| Crystal | Symmetry | Case | measured | Method | V/N [Å³ per atom] |
|---|---|---|---|---|---|
| Ti3GaN2 | P63/mmc | - | - | SevenNet-l3i5 (machine-learned potential) | 12 |
| LaAg2Si2 | I4/mmm | - | volume 19.63 Å³/atom (diffraction) | PBEsol+U | 19 |
| PdPt5Ge3 | Amm2 | - | - | PET-OMat-S (machine-learned potential) | 16 |
| trigonal MgZn₃Se₂Te₂ | P3m1, No. 156 | at 6 GPa | - | HSE06 | 25 |
| hexagonal V₃N | P6₃22, No. 182 | - | - | HSEsol | 11 |
| corundum V2O3 | R-3c | -1% biaxial strain in the (10-10) plane | unstrained V2O3 (R-3c): volume 9.91 Å³/atom (diffraction) | MACE-MPA-0 (machine-learned potential) | 11 |
| hexagonal NiCu₂Sn₂ | P-6m2, No. 187 | - | - | SOGGA | 16 |
| InAl2P2As | I-4m2 | -3.6% uniaxial strain along [110] | - | PET-OMAD-S (machine-learned potential) | 23 |